First-principles data

| crystal | symmetry | system | functional | remark | result | measured |
|---|---|---|---|---|---|---|
| LuHf2Zr | Pmm2 | - | SCAN | - | electronic density of states near the Fermi level (within about 0.2 eV) 0.732 states/eV per atom; avg. Fermi velocity vF 3.067 10⁵ m/s | - |
| TiTaCN | R3m, #160 | under 4 GPa pressure | r2SCAN | - | electronic density of states near the Fermi level (within about 0.2 eV) 0.322 states/eV per atom; avg. Fermi velocity vF 6.835 10⁵ m/s | - |
| NbWO₄ | I4̄m2, #119 | biaxially strained by +0.8% in the (001) plane | MS2 | - | electronic density of states near the Fermi level (within about 0.2 eV) 0.245 states/eV per atom | - |
| Nb₄VC₅ | R3̄m, #166 | - | optB88-vdW | - | electronic density of states near the Fermi level (within about 0.2 eV) 0.430 states/eV per atom | - |
| LaCr₂B₆ | Immm, #71 | - | MS2 | - | electronic density of states near the Fermi level (within about 0.2 eV) 0.436 states/eV per atom | - |
| VOBr | - | sheet, +4% biaxial strain in its plane | revPBE | - | electronic density of states near the Fermi level (within about 0.2 eV) 0.817 states/eV per atom; spin polarisation of the electronic states near the Fermi level 100 %; maximum spin magnetic moment on a single atom 1.983 μ_B; strain energy 24.12 meV per atom; average in-plane stress (tensile positive) 4.460 N/m | - |
| NiZnSe₂ | R3̄m, #166 | biaxially strained by -1.6% in the (0001) plane | PBEsol | - | electronic density of states near the Fermi level (within about 0.2 eV) 0.545 states/eV per atom; avg. Fermi velocity vF 5.522 10⁵ m/s; strain energy 3.687 meV per atom; mean biaxial stress (tension positive) -2.373 GPa | - |
| CSi₅ | P3m1, #156 | - | RPBE | doubtful | electronic density of states near the Fermi level (within about 0.2 eV) 0.077 states/eV per atom | - |
| Nb₂CrSi₆ | C222, #21 | - | PBEsol | - | electronic density of states near the Fermi level (within about 0.2 eV) 0.417 states/eV per atom | - |
| TiTaAl₆ | Cmmm, #65 | - | PBEsol | - | electronic density of states near the Fermi level (within about 0.2 eV) 0.293 states/eV per atom | - |
| TaNbMo₃ | Cm, #8 | - | PW91 | - | electronic density of states near the Fermi level (within about 0.2 eV) 0.542 states/eV per atom | - |
| Sr2ZrRuO6 | I4/m | +4.5% biaxial strain in the (001) plane, other dimensions held | PBEsol | - | electronic density of states near the Fermi level (within about 0.2 eV) 0.283 states/eV per atom; spin polarisation of the electronic states near the Fermi level -96.41 %; maximum spin magnetic moment on a single atom 1.071 μ_B; strain energy 56.22 meV per atom; mean biaxial stress (tension positive) 14.30 GPa | - |
| Sn | Pm-3m | - | PBEsol+D3 | - | electronic density of states near the Fermi level (within about 0.2 eV) 0.599 states/eV per atom; avg. Fermi velocity vF 13.11 10⁵ m/s | - |
| NiSnAs₂ | R3m, #160 | +1% [112̄0] uniaxial strain | PBE | - | electronic density of states near the Fermi level (within about 0.2 eV) 0.635 states/eV per atom; avg. Fermi velocity vF 5.109 10⁵ m/s; strain energy 0.379 meV per atom; applied uniaxial stress (σ > 0 for tension) 0.472 GPa | - |
| Heusler LuCu₂In | - | - | vdW-DF-cx | - | electronic density of states near the Fermi level (within about 0.2 eV) 0.331 states/eV per atom; avg. Fermi velocity vF 7.219 10⁵ m/s | - |
| Nb2TaCN2 | P3m1 | - | r2SCAN | - | electronic density of states near the Fermi level (within about 0.2 eV) 0.383 states/eV per atom | - |
| MoReS3Se | P3m1 | -1.5% biaxial strain in the (0001) plane | PBE+D3(BJ) | - | electronic density of states near the Fermi level (within about 0.2 eV) 0.330 states/eV per atom; strain energy 4.558 meV per atom; mean biaxial stress (tension positive) -3.078 GPa | - |
| fcc Ti | - | - | PBEsol | - | electronic density of states near the Fermi level (within about 0.2 eV) 1.655 states/eV per atom; avg. Fermi velocity vF 3.568 10⁵ m/s; modulus of rigidity (Hill average) 36.38 GPa; E_Hill 98.72 GPa; ΔE vs. HCP 55.94 meV per atom | Ti (P63/mmc): shear modulus = 45 GPa (298 K, annealed), Young's modulus = 116 GPa (ultrasonic pulse-echo) |
| GaAl2 | P-3m1 | - | PBE | - | electronic density of states near the Fermi level (within about 0.2 eV) 0.376 states/eV per atom; avg. Fermi velocity vF 13.63 10⁵ m/s | - |
| GaAlNAs | R3m, #160 | - | MS2 | - | electronic density of states near the Fermi level (within about 0.2 eV) 0.123 states/eV per atom | - |
| Zr₃CN | R3̄, #148 | -0.8% [0001] uniaxial strain | PBEsol | - | electronic density of states near the Fermi level (within about 0.2 eV) 0.729 states/eV per atom; strain energy 0.852 meV per atom; applied uniaxial stress (σ > 0 for tension) -2.318 GPa | - |
| ordered Ta₁.₅Nb₁.₅Zn₂ | Amm2, #38 | - | PBE | - | electronic density of states near the Fermi level (within about 0.2 eV) 0.913 states/eV per atom | - |
| LiNiAl₂ | Fm3̄m, #225 | constrained to the LiIrAl₂ lattice | optB88-vdW | - | electronic density of states near the Fermi level (within about 0.2 eV) 0.261 states/eV per atom; avg. Fermi velocity vF 9.274 10⁵ m/s; maximum spin magnetic moment on a single atom 0.000 μ_B | - |
| LiLaAg2 | P4/mmm | - | PBE | - | electronic density of states near the Fermi level (within about 0.2 eV) 0.689 states/eV per atom; avg. Fermi velocity vF 5.014 10⁵ m/s; modulus of rigidity (Hill average) 15.32 GPa; E_Hill 40.71 GPa; elastic constant C11 71.40 GPa; elastic constant C12 17.63 GPa | - |
| Ga₄N | P4̄3m, #215 | - | r²SCAN+rVV10 | - | electronic density of states near the Fermi level (within about 0.2 eV) 0.454 states/eV per atom | - |
| Ag₃As | Pm3̄m, #221 | - | LDA | - | electronic density of states near the Fermi level (within about 0.2 eV) 0.303 states/eV per atom | - |
| AlCu | P4/mmm, #123 | - | PBE | - | electronic density of states near the Fermi level (within about 0.2 eV) 0.341 states/eV per atom; avg. Fermi velocity vF 9.605 10⁵ m/s | - |
| ordered TiS₀.₅Se₁.₅ | - | 2D sheet | LDA | - | electronic density of states near the Fermi level (within about 0.2 eV) 0.258 states/eV per atom | - |
| Y2NiAlO6 | R-3 | -1% biaxial strain in the (0001) plane | PBEsol | - | electronic density of states near the Fermi level (within about 0.2 eV) 0.336 states/eV per atom; spin polarisation of the electronic states near the Fermi level 100 %; maximum spin magnetic moment on a single atom 0.735 μ_B; strain energy 2.872 meV per atom; mean biaxial stress (tension positive) -4.278 GPa | - |
| KCuVN2 | P-4m2 | - | LDA | - | electronic density of states near the Fermi level (within about 0.2 eV) 0.479 states/eV per atom; spin polarisation of the electronic states near the Fermi level -2.72 %; maximum spin magnetic moment on a single atom 0.128 μ_B | - |
| MnGaGe | P4/nmm, #129 | biaxially strained by +1% in the (100) plane | RPBE | - | electronic density of states near the Fermi level (within about 0.2 eV) 0.486 states/eV per atom; spin polarisation of the electronic states near the Fermi level 22.10 %; maximum spin magnetic moment on a single atom 2.291 μ_B | unstrained MnGaGe (Cu2Sb type, P4/nmm): ordered moment = 1.66 μB (for Mn, M(I) site) |
| L12 ScGa₃ | Pm3̄m, #221 | - | r2SCAN | - | electronic density of states near the Fermi level (within about 0.2 eV) 0.398 states/eV per atom | - |